First-principles data

sillenite-type Bi$_{12}$GeO$_{20}$, r²SCAN-relaxed geometry / r²SCAN with independent particles and G0W0's gap, at 589 nm / refractive index 2.38 / birefringence 0.000 [measured: refractive index 2.55 (body-centred cubic, at 510 nm, 298 K)]
BiTaO4 in Pnna / PBEsol (remark: of the electrons alone, at long wavelengths) / refractive index 2.45 / birefringence 0.0919
BaSm$_{2}$Ti$_{4}$O$_{12}$ in Pm, monoclinic / revPBE (remark: of the electrons alone, at long wavelengths) / refractive index 2.38 / birefringence 0.103
orthorhombic Sb$_{2}$Se$_{3}$ / RPBE (remark: it relaxed far from the starting structure; of the electrons alone, at long wavelengths) / refractive index 3.02 / birefringence 1.74 [measured: refractive index 4.05 (at 1550 nm, crystalline state, ellipsometry)]
alpha-CsCl in Pm-3m, cubic / HSEsol (remark: of the electrons alone, at long wavelengths) / refractive index 1.67 / birefringence 0.000 [measured: refractive index 1.64 (at 589.3 nm)]
B1 AgCl / revPBE (remark: of the electrons alone, at long wavelengths) / refractive index 2.16 / birefringence 0.000 [measured: refractive index 2.071 (at 589.3 nm)]
hexagonal ZnS / B3LYP (remark: of the electrons alone, at long wavelengths) / refractive index 2.27 / birefringence 0.0209 [measured: ZnS (cubic, F-43m): refractive index 2.3 (at 1060 nm, 298 K); ZnS (wurtzite, P63mc): size of the birefringence 0.004 (single crystal, at 1400 nm)]
wurtzite CdSe in P63mc / B3LYP (remark: of the electrons alone, at long wavelengths) / refractive index 2.51 / birefringence 0.0181 [measured: refractive index 2.45, size of the birefringence 0.019 (single crystal, positive (ne > no))]